Calculations on the (010) surface of vanadium hafnium tantalum carbide V₂HfTa₂C₅ (Immm, #71) (t_film = 6.6 Å) with PBE yield a calculated band gap of 0.00 eV.

With PBE, we obtain for epsilon-bismuth trioxide (Pccn, #56) a calculated band gap of 2.28 eV. In experiments on Bi2O3 (P21/c), the band gap is 2.9 eV.

With PBE0@PBE, we obtain for Mg₂SiGeP₄ (I4̄, #82) a calculated band gap of 2.72 eV.

With r2SCAN, we obtain for a 2D form of orthorhombic germanium(II) selenide (1 monolayer) a calculated band gap of 1.29 eV. When GeSe (Pnma) is measured, the band gap is 1.26 eV (nanostructure, 4 layers, diffuse reflectance).